Computed values

compound; symmetry; functional; remark; highest phonon wavenumber at q = 0 (without LO–TO splitting) [1/cm]; experimental value
YInTe3; R3m; r2SCAN+rVV10; without LO-TO splitting; 189; -
GaAlN2; Pna21; DFT-r2SCAN; without LO-TO splitting; 750; -
orthorhombic dibarium silicate; -; r2SCANh; without LO-TO splitting; 946; highest zone-centre phonon 910 cm⁻¹ (powder, Raman)
FeV2O6; C2/m; r2SCAN+U; without LO-TO splitting; 926; -
TlAg(SeO4)2; C2/m; DFT-HSE06; without LO-TO splitting; 974; -
SrW2O6; C2/m; r2SCANh; without LO-TO splitting; 794; -
SrMg3SnN4; Cm; r2SCANh; without LO-TO splitting; 729; -
Mg2Si; Fm-3m; r2SCANh; without LO-TO splitting; 286; highest zone-centre phonon 267 cm⁻¹ (at 300 K)
ZnGa3ON3; Pmn21; DFT-r2SCAN; without LO-TO splitting; 700; -
SrLaMnNbO6; P21; DFT-r2SCAN; without LO-TO splitting; 725; -
CsTlCaO3; Cmcm; r2SCAN0; without LO-TO splitting; 603; -
AgScS2; R3m; HSE06+D3; without LO-TO splitting; 394; -